Q: What does r2SCAN give for YNi2Al2 in I4/mmm?
A: The unit-cell parameter a is 3.978 Å, the c-axis length is 10.19 Å, the calculated density is 5.358 g/cm3, the average nearest-neighbour interatomic distance is 2.508 Å and the minimum distance between any two atoms is 2.324 Å.

Task: estimate the r2SCAN result for Zn substituting for Cu in LaCuO3 in Imma (1 in 8).
Answer: ΔE_sub -1.17 eV

Task: estimate the HSE06 result for the BaPdSbO6 (11-20) surface in P312 (10.5-Å-thick slab).
Answer: CBM depth below vacuum 6.97 eV

Task: estimate the LDA result for the beta-RbSiH3 (001) surface (13.2-Å-thick slab).
Answer: ionization potential (IP) 4.52 eV

Q: What does HSE06 give for a substitutional W impurity at the vanadium site in Cr3Si-type V3As (1-in-24 replacement) (remark: doubtful: it includes the strain energy of another functional's geometry)?
A: The ΔE_sub is 0.90 eV.

Q: What does PBEsol give for BaCu4P2 in R-3m?
A: The density of states N(E) averaged over approximately EF ± 0.4 eV is 0.280 states/eV per atom.

Q: What does r2SCAN give for a substitutional Cd impurity at the Tl site in Tl2PdCl3Br in Amm2 (1-in-8 replacement)?
A: The unit-cell parameter a is 4.185 Å, the b-axis lattice constant is 10.63 Å, the c-axis length is 9.663 Å, the ⟨d⟩ from the doped site to its 8 NNs is 2.942 Å and the ΔV/V (per-atom volumes) is -3.596 %.

Task: estimate the PBEsol result for the La4Sc (110) surface in I4/mmm (10.2-Å-thick slab).
Answer: specific surface energy 0.91 J/m2

Q: What does HISS give for a neutral Al vacancy defect (site 1 of 2) in AlSeO4F in P-1 (calculated in a cell of 28 atoms)?
A: The theoretical maximum bandgap in the neighbourhood of the Fermi energy is 3.184 eV, the theoretical E_LUMO − E_HOMO is 0.183 eV, the total spin magnetic moment of the cell is 3 μ_B and the maximum local spin moment is 0.611 μ_B.

Task: estimate the r²SCAN+rVV10 result for Re substituting for Ge in FeGe2 in I4/mcm (1 in 16) (remark: doubtful: it includes the strain energy of another functional's geometry).
Answer: ΔE_sub 1.33 eV

Q: What does HSE06 give for the LaPdAuSn2 (100) surface in P4/nmm (9.2-Å-thick slab)?
A: The theoretical band-gap energy is 0.00 eV.

Task: estimate the HSE06 result for the Y4InSe3 (100) surface in I4/mmm (8.7-Å-thick slab).
Answer: work function φ 3.20 eV

Task: estimate the AM05 result for Pb7SSe4Te2 in C2/m.
Answer: theoretical maximum bandgap in the neighbourhood of the Fermi energy 0.480 eV and theoretical E_LUMO − E_HOMO 0.480 eV

Task: estimate the mBEEF result for Cs4Sn3PbBr12 in I4/m.
Answer: electron effective mass m* 0.20 m_e

Task: estimate the v2-sregTM result for the (11-20) surface of LaFeSi2 in R-3m (3.9 Å film).
Answer: density of states N(E) averaged over approximately EF ± 0.2 eV 0.714 states/eV per atom, DOS spin polarization near EF -43.57 % and maximum local spin moment 2.305 μ_B

Task: estimate the r2SCAN result for a neutral Ag-on-La antisite (site 2 of 2) in La5AgS8 in I-4 (28-atom cell).
Answer: mean outward relaxation of the nearest neighbours around the defect 0.101 Å and maximum displacement of a host atom from its unrelaxed position 1.693 Å

Task: estimate the r2SCAN result for Cl substituting for N in Y9In3N2 in P-3m1 (1 in 4).
Answer: unit-cell parameter a 6.903 Å, c-axis length 8.502 Å, ⟨d⟩ from the doped site to its 6 NNs 2.587 Å and ΔV/V (per-atom volumes) 3.105 %

Q: What does r2SCAN give for a substitutional Pb impurity at the Al site in GaAlNP in P-4m2 (1-in-8 replacement)?
A: The ΔE_sub is 3.42 eV.

Task: estimate the HSE06 result for the TiNb4Mo5 (110) surface in P4/mmm (9.0-Å-thick slab) (remark: doubtful: it includes the strain energy of another functional's geometry).
Answer: specific surface energy 2.68 J/m2

Q: What does r²SCAN+SOC give for A15 Ti3Ir in Pm-3n?
A: The density of states N(E) averaged over approximately EF ± 0.4 eV is 1.222 states/eV per atom.

Task: estimate the PBEsol result for pyrite-type GeN2.
Answer: theoretical maximum bandgap in the neighbourhood of the Fermi energy 2.350 eV and theoretical E_LUMO − E_HOMO 2.350 eV

Q: What does LDA give for a neutral In interstitial in ZrPdIn5 in P4/mmm (28-atom simulation cell, with respect to the elemental phases) (remark: doubtful: it includes the strain energy of another functional's geometry)?
A: The formation energy E_f is 1.40 eV.

Q: What does r²SCAN+SOC give for a substitutional Ca impurity at the Sr site in Sr3Rh2Zn in R-3c (1-in-12 replacement) (remark: doubtful: it includes the strain energy of another functional's geometry)?
A: The ΔE_sub is -0.06 eV.

Q: What does B3LYP give for a substitutional Cr impurity at the Ge site in CuInGeO4 in Cc (1-in-4 replacement) (remark: doubtful: differences from other cells or methods may come from unequal k-meshes, smearings or other settings)?
A: The maximum local spin moment is 1.655 μ_B.

Q: What does HSE06 give for the (100) surface of In2PSb in C2 (17.5 Å film)?
A: The theoretical Eg^dir is 1.168 eV.

Task: estimate the r2SCAN result for a film with its surfaces parallel to the (100) planes of CsK2Au2 (approximately 10 Å thick, indexed in the unit cell of the ordered structure).
Answer: density of states N(E) averaged over approximately EF ± 0.2 eV 0.490 states/eV per atom

Task: estimate the PET-OMat-S+D3(BJ) (machine-learned potential) result for a neutral Bi vacancy defect in LaAuBi in P6_3/mmc (36-atom simulation cell, with respect to the elemental phases).
Answer: formation energy E_f 2.13 eV

Task: estimate the HSE06 result for Si substituting for Ge in Y4Ge2N in I4/mmm (1 in 10).
Answer: density of states N(E) averaged over approximately EF ± 0.4 eV 0.518 states/eV per atom

Task: estimate the r²SCAN+D4 result for neutral H at an interstitial site in RaGa2SiSe6 in P1 (calculated in a cell of 30 atoms).
Answer: total spin magnetic moment of the cell 1 μ_B and maximum local spin moment 0.342 μ_B

In experiments on undoped RuAl2 (Fddd), the band gap is 0.3 eV (polycrystal, 95% dense, Arrhenius fit of resistivity above 500 K).
Q: What does HSE06 give for a substitutional Cd impurity at the Al site in RuAl2 in I4/mmm (1-in-32 replacement)?
A: The theoretical maximum bandgap in the neighbourhood of the Fermi energy is 0.236 eV and the theoretical E_LUMO − E_HOMO is 0.000 eV.

Task: estimate the r2SCAN result for WTi2Al3 in Amm2.
Answer: unit-cell parameter a 4.017 Å, b-axis lattice constant 3.767 Å, c-axis length 12.40 Å, calculated density 6.381 g/cm3, average nearest-neighbour interatomic distance 2.752 Å and average distance from W to its 12 nearest neighbors 2.797 Å

Task: estimate the HSE06 result for an isolated sheet of MnSeTe in P3m1 (N = 3 layers).
Answer: net spin moment 1.02 μ_B/atom